r2SCAN meta-GGA gives Al3GaGeO8 [Cm] a volume of 10.2 Å³ per atom.
Measurements on unstrained CdSe (P63mc) find a volume of 28.05 Å³/atom (diffraction). MS-B86bl gives CdSe [Fm-3m] (+1% biaxial strain in the (001) plane) a volume of 23.6 Å³ per atom.
PET-MAD-S 1.6 (machine-learned potential) gives MgZnAl [I4mm] a volume of 17.1 Å³ per atom.
MACE-MPA-0 (machine-learned potential) gives LiAgPb2Cl6 [R3] a volume of 27.6 Å³ per atom.